Calculated properties

* CaCdAsI (No. 25), +1% axial strain in the [001] direction: MACE-MPA-0 (machine-learned potential) energy relative to the unstrained structure 0.178 meV per atom, σ (uniaxial, tension positive) 0.159 GPa
* strontium lanthanum iron oxide SrLaFeO₄ (No. 63): PBE magnetic moment per atom 0.51 μB/atom
* InB₃Sb₄ (No. 215): RPBE+D3 formation enthalpy 0.49 eV per atom
* ordered GaP₀.₂₅As₀.₇₅ (No. 121): PBE formation enthalpy -0.37 eV per atom
* RuNi2Si6 (P-3m1): rVV10 electronic density of states near the Fermi level (within about 0.2 eV) 0.289 states/eV per atom
* tin titanium rhenium telluride SnTiReTe₆ (No. 8): PBE ρ_calc 6.693 g/cm3, ⟨dNN⟩ 2.773 Å, b 3.671 Å, angle between the a and c axes of the conventional cell 113.2 deg, mean Re-site bond distance (CN = 6) 2.742 Å
* Fe (iron) (No. 139): LDA electronic density of states near the Fermi level (within about 0.4 eV) 1.443 states/eV per atom, maximum local spin moment 1.257 μB [measured: Fe (fcc, Fm-3m): ordered moment 0.7 μB (for Fe, metastable fcc phase)]
* ordered Cd₀.₅Zn₀.₅S₀.₅Se₀.₅ (No. 160): revPBE calculated band gap 1.15 eV [measured: Cd0.5Zn0.5S0.5Se0.5 (wurtzite, P63mc): band gap 2.45 eV (film, 300 K, optical transmission)]
* barium lanthanum tantalum oxide Ba₂LaTaO₆ (No. 25), P = 2 GPa: MACE-MPA-0 (machine-learned potential) volume per atom 18.3 A^3/atom
* MgZnTe2 (Pm): LDA energy per atom referenced to the Cm-ordered phase with 58% unlike pairs 4.810 meV per atom
* lithium manganese chloride Li₂MnCl₄ (No. 69), under biaxial strain of +3% in the (001) plane: PBEsol (remark: doubtful) directionally averaged hole effective mass (harmonic mean) 3.173 m_0
* lithium germanide Li₉Ge₄ (No. 194), uniaxial strain ∥ [0001]: +2.4%, transverse dimensions constant: PET-MAD-S 1.6 (machine-learned potential) energy relative to the unstrained structure 2.830 meV per atom, σ (uniaxial, tension positive) 2.329 GPa
* hafnium molybdenum titanium oxide HfMoTi₂O₈ (No. 47): PBEsol volume per atom 11.1 A^3/atom
* magnesium manganese oxide Mg₃MnO₄ (No. 12), -1.5% axial strain in the [001] direction: PBEsol volume per atom 9.6 A^3/atom
* ThMn12-type Be₁₂Ti: PBEsol electronic density of states near the Fermi level (within about 0.4 eV) 0.219 states/eV per atom
* Mn₂OS (No. 11), under biaxial strain of -2.4% in the (100) plane: mBJ maximum local spin moment 4.240 μB
* BaCd₂CSe (No. 156): PBE0 calculated lowest direct bandgap 1.228 eV
* titanium nickel phosphide Ti₄Ni₃P₈ (No. 115), under biaxial strain of -0.8% in the (001) plane: PBE calculated band gap 0.00 eV
* In₂CS (No. 160), under biaxial strain of -2% in the (0001) plane: LDA energy relative to the unstrained structure 10.27 meV per atom, average in-plane stress (σxx + σyy)/2 (tensile > 0) -4.229 GPa
* cesium yttrium oxide CsYO₂ (No. 99), using the CsLaO₂ cell parameters: LDA ⟨dNN⟩ 2.370 Å, mean Y-site bond distance (CN = 4) 2.211 Å
* Pb5Se3Te2 (C2/m), +1% biaxial strain in the (001) plane: GFN1-xTB (tight binding) volume per atom 27.7 A^3/atom
* Li₂PbNP (No. 123): PBE (remark: without LO-TO splitting) top zone-centre optical mode 583 cm⁻¹
* ZrSi₅C₃Ge₃ (No. 6), P = 16 GPa: revPBE calculated band gap 0.00 eV
* MoNbAg2Al4 (Pmm2): LDA electronic density of states near the Fermi level (within about 0.2 eV) 0.605 states/eV per atom